Simulation summary

crystal; symmetry; system; functional; calculated band gap [eV]; experimental value
monoclinic Cd₃AsCl₃; Pm, #6; -; r2SCAN meta-GGA; 1.21; -
trigonal SrCu₂SnSb₂; P3̄m1, #164; -; HSE06 hybrid DFT; 0.00; -
Pd4Cu3Ga; Fmmm; -; DFT-LDA; 0.00; -
trigonal TiGe₂O₆; P3̄1m, #162; cell parameters taken from ZrGe₂O₆; r2SCAN meta-GGA; 2.25; -
orthorhombic La₂Pd₂Ag; Cmmm, #65; biaxially strained by -3% in the (001) plane, cell otherwise fixed; vdW-DF-cx; 0.00; -
tetragonal Ti₄MoRu₃; P4/mmm, #123; -; DFT-LDA; 0.00; -
1T-PtSe₂; -; sheared by +2.25% between the [11̄00] and [112̄0] axes; HSE06+D3(BJ); 0.00; PtSe2 (1T, P-3m1): band gap 0.62 eV (film, bilayer, scanning tunneling spectroscopy)
triclinic C₁₇H₁₅NS₄; P1, #1; -; DSH; 2.55; -
TlFeF6; R-3; -; B3PW91; 4.13; -
Al2GeS; I-42d; at 4 GPa; evGW0@PBEsol; 1.70; -
tetragonal BeZnO₂; I4̄2d, #122; -; DD-r2SCANH; 5.79; -
Cs2RuI6; Fm-3m; on the lattice of Rb2RuI6; SCAN+rVV10; 0.00; -
W2ZrS2Se4; P3m1; -; r2SCAN+D3(BJ); 0.00; -
orthorhombic In₂Al₃As₃Sb₂; Imm2, #44; +0.5% isotropic strain within the (001) plane; r2SCAN+D3(BJ); 0.78; -
orthorhombic Hf₄Fe₃Pt; Pmmm, #47; alternating spin-up and spin-down (100) planes; DFT (PBEsol); 0.00; -
Y3GaO6; Cmc21; -; DD-RSH-CAM; 6.72; band gap 5.49 eV (powder, UV-visible absorption)